Simulation summary

LDA run on Ag3Zn3AlSn (space group Pm), on the lattice of Ag3Zn3InSn (remark: doubtful) finished: D(E) averaged from about 0.2 eV below to about 0.2 eV above E_F = 0.312 states/eV per atom
PET-OMat-S (machine-learned potential) run on indium aluminum antimonide In2AlSb3 (space group I-4m2) finished: G_VRH = 20.26 GPa, Hill-averaged Young's modulus = 51.96 GPa, stiffness matrix element C11 = 70.90 GPa, stiffness matrix element C12 = 17.40 GPa, stiffness matrix element C13 = 31.18 GPa, stiffness matrix element C33 = 56.91 GPa
PBE run on Cr3Si-type AlNb3 finished: a = 5.193 Å, crystal density = 7.250 g cm⁻³, average nearest-neighbor distance = 2.673 Å, shortest Nb–neighbor distance in the first coordination shell = 2.596 Å, maximum distance from Nb to its first-shell neighbors = 3.180 Å; vs measured: a = 5.197 Å, density = 7.272 g/cm³ (X-ray)
PBE run on copper aluminum titanium oxide CuAlTi2O6 (space group R3) finished: V/N = 10 A^3/atom
PET-MAD-S 1.6 (machine-learned potential) run on ordered W0.375Mo0.625N (space group Cm), +1% biaxial strain in the (001) plane finished: V/N = 10 A^3/atom
PBE+D3(BJ) run on MoSTe (space group P-3m1), +1.6% biaxial strain in the (0001) plane finished: calculated E_g = 0.0 eV
HSE06@PBE run on tungsten selenide WSe3 (space group P4/mbm) finished: calculated lowest direct bandgap = 1.183 eV
CHGNet 0.3.0 (machine-learned potential) run on pyrochlore In2Si2O7, at 6 GPa finished: V/N = 10 A^3/atom; vs measured: In2Si2O7 (C2/m) at ambient pressure: volume = 11.89 Å³/atom (300 K, diffraction)
r2SCAN+D3(BJ) run on In2Ga2Se3Te (space group P3m1), -2.4% biaxial strain in the (0001) plane, other dimensions held finished: calculated E_g = 1.1 eV
PBE run on vanadium ruthenium iron phosphide V2RuFe3P12 (space group P2/m) finished: formation enthalpy = -0.4 eV per atom
PBE run on ordered Cd0.5Zn0.5O (space group R3m), +0.5% biaxial strain in the (11-20) plane (remark: without LO-TO splitting) finished: highest phonon wavenumber at q = 0 (without LO–TO splitting) = 509 cm^-1
PET-MAD-S 1.6 (machine-learned potential) run on thallium aluminum arsenide TlAlAs2 (space group P4/mmm) (remark: without LO-TO splitting) finished: highest phonon wavenumber at q = 0 (without LO–TO splitting) = 249 cm^-1
PET-MAD-S 1.6+D3(BJ) (machine-learned potential) run on ordered In0.25Sc0.5Al0.25N (space group P-4m2), +1.5% biaxial strain in the (001) plane finished: strain energy E_s = 2.212 meV atom⁻¹, average of the two in-plane principal stresses (tension taken as positive) = 1.456 GPa
PBE run on Mo2As2O (space group R-3m), +1.5% uniaxial strain along [0001] finished: D(E) averaged from about 0.2 eV below to about 0.2 eV above E_F = 0.758 states/eV per atom
GLLB-SC run on ZrSnGeSi3N8 (space group R3m), +1.2% uniaxial strain along [0001] finished: average electron effective mass = 0.21 mₑ
LDA run on NbWS2Te2 (space group P3m1), -3% uniaxial strain along [11-20] finished: electronic density of states at the Fermi level N(E_F) = 0.873 states/eV per atom